Calculated properties

Bi2BrF5 (space group Immm) was studied in r2SCAN shifted to the HSE06 gap + SOC, where its refractive index along the a axis at 589 nm equals 2.21, its nb(589 nm) equals 1.94 and its index of refraction for c-polarized light (589 nm) equals 2.38.

In2SrO4 (space group Pnma) was studied in r2SCAN shifted to the HSE06 gap, where its refractive index along the a axis at 589 nm equals 2.01, its nb(589 nm) equals 2.04 and its index of refraction for c-polarized light (589 nm) equals 2.01.

La3TlK4S8 (space group R-3m) was studied in r2SCAN+rVV10 shifted to the HSE06 gap, where its ordinary index no at 589 nm (E ⊥ c) equals 2.52 and its index of refraction for c-polarized light (589 nm) equals 2.33.

Within r2SCAN+rVV10 shifted to the HSE06 gap, Cs3KAu2As2 (space group Pm) is found to have a n (λ = 589 nm, E at 27° to a) of 2.63, a n(589 nm) at 46° from c of 3.56 and a nb(589 nm) of 3.68.

C12H12ClCuN5O6 (space group P-1) was studied in r2SCAN+rVV10 shifted to the HSE06 gap, where its n(589 nm) at 4° from c equals 1.51, its n (λ = 589 nm, E at 37° to a) equals 1.85 and its index of refraction at 57° to the b-axis for a wavelength of 589 nm equals 2.01.

CrRbBr3 (space group P-1) was studied in r2SCAN+U+rVV10 shifted to the HSE06 gap, where its n (λ = 589 nm, E at 52° to a) equals 1.82, its n(589 nm) at 26° from c equals 1.84 and its n (λ = 589 nm, E at 38° to a) equals 1.88.

SrGeTeO6 (space group P-31c) was studied in r2SCAN shifted to the HSE06 gap, where its ordinary index no at 589 nm (E ⊥ c) equals 1.82 and its index of refraction for c-polarized light (589 nm) equals 1.77.

Within r2SCAN shifted to the HSE06 gap, Ti3Ni4Bi4 (space group I-42m) is found to have an ordinary index no at 589 nm (E ⊥ c) of 4.17 and an index of refraction for c-polarized light (589 nm) of 4.42.

Within r2SCAN+rVV10 shifted to the HSE06 gap, UBa2Li2Se5 (space group C2/m) is found to have a n (λ = 589 nm, E at 21° to a) of 2.30, a n(589 nm) at 50° from c of 2.45 and a nb(589 nm) of 2.56.

Within r2SCAN+rVV10 shifted to the HSE06 gap, MnCsS2 (space group C2/c) is found to have a nb(589 nm) of 1.89, a n(589 nm) nearly ⊥ bc of 2.27 and a n(589 nm) at 9° from c of 2.41.

Experiment gives PbZr0.6Ti0.4O3 (alloy, R3m) a refractive index of 2.45 (film, at 800 nm, ellipsometry). Ti2Zr3Pb5O15 (space group R3m) was studied in r2SCAN shifted to the HSE06 gap, where its ordinary index no at 589 nm (E ⊥ c) equals 2.47 and its index of refraction for c-polarized light (589 nm) equals 2.39.

Within r2SCAN shifted to the HSE06 gap, PbK2GeO4 (space group Pmn2_1) is found to have a refractive index along the a axis at 589 nm of 1.91, a nb(589 nm) of 1.84 and an index of refraction for c-polarized light (589 nm) of 1.86.

CuEuKH4 (space group P2_1/m) was studied in r2SCAN shifted to the HSE06 gap, where its n (λ = 589 nm, E nearly ⊥ ab) equals 2.05, its n (λ = 589 nm, E at 3° to a) equals 2.38 and its nb(589 nm) equals 2.39.

Within r2SCAN shifted to the HSE06 gap, BaErAgS3 (space group C2/m) is found to have a n(589 nm) nearly ⊥ bc of 2.53, a n(589 nm) at 3° from c of 2.58 and a nb(589 nm) of 2.62.

Fe2PbI8 (space group C2/m) was studied in r2SCAN+U+rVV10 shifted to the HSE06 gap, where its nb(589 nm) equals 2.51, its n(589 nm) at 35° from c equals 2.80 and its n (λ = 589 nm, E at 40° to a) equals 3.10.

Within r2SCAN+U+rVV10 shifted to the HSE06 gap, MnSrTlBr5 (space group C2/c) is found to have a n(589 nm) at 8° from c of 1.84, a n(589 nm) nearly ⊥ bc of 1.87 and a nb(589 nm) of 1.89.